Simulation summary

With hybrid DFT (HSE06), we obtain for a (100)-oriented Sc5SbSe5 surface [C2/m] (5.8 Å slab) a theoretical bandgap of 0.51 eV.

Calculations on a (100) film of Sc2Al3Ge2 (about 10 Å thick (on the ordered crystal's own axes), with Ga for the outermost Al) with hybrid DFT (HSE06) yield a theoretical bandgap of 0.00 eV.

Calculations on ZnCu2Al2Te6 [P1] with HSEsol yield a theoretical bandgap of 0.00 eV.

With PBEsol+DMFT, we obtain for a (001)-oriented TlFeBr3 surface [Pnma] (15.1 Å slab) a theoretical bandgap of 1.86 eV.

With mTASK, we obtain for ordered Rb0.5Na0.5HgBr3 [R-3] a theoretical bandgap of 3.35 eV.

With SCAN+rVV10, we obtain for a (10-10)-oriented Mg6AuBi2 surface [P-62m] (19.8 Å slab) a theoretical bandgap of 0.00 eV.

Calculations on a (010)-oriented LaO2 surface [Amm2] (3.7 Å slab) with HISS yield a theoretical bandgap of 4.44 eV.

Calculations on L10 FePt [P4/mmm] with DFT (r2SCAN) yield a theoretical bandgap of 0.00 eV.

Calculations on a (100)-oriented tetragonal CsAuBr3 perovskite surface (15.3 Å slab) with DFT (r2SCAN) yield a theoretical bandgap of 1.17 eV. As measured, bulk CsAuBr3 (I4/mmm) has a band gap of 1.6 eV (optical measurement).

Calculations on In3GaPSb3 [Cm] with hybrid DFT (HSE06) yield a theoretical bandgap of 0.38 eV.

With DFT (r2SCAN), we obtain for MoCo3Al2 [P4/mmm] a theoretical bandgap of 0.00 eV.

With hybrid DFT (HSE06), we obtain for a (001)-oriented RuP3 surface [P-1] (3.6 Å slab) a theoretical bandgap of 0.00 eV.

With HISS, we obtain for a sheet of SnB2O3F2 [P31m] (1 layer) a theoretical bandgap of 5.58 eV. In experiments on bulk SnB2O3F2 (P31m), the band gap is 5.1 eV (powder, UV-vis reflectance).

With HISS+SOC, we obtain for a (11-20)-oriented IrF3 surface [R-3c] (4.9 Å slab) a theoretical bandgap of 3.34 eV.

With r2SCAN+SOC, we obtain for a (100)-oriented YTi2Rh2 surface [I4/mmm] (4.2 Å slab) a theoretical bandgap of 0.00 eV.

With HSE03, we obtain for a (11-20)-oriented Y2NiAs2 surface [P63/mmc] (8.1 Å slab) a theoretical bandgap of 0.44 eV.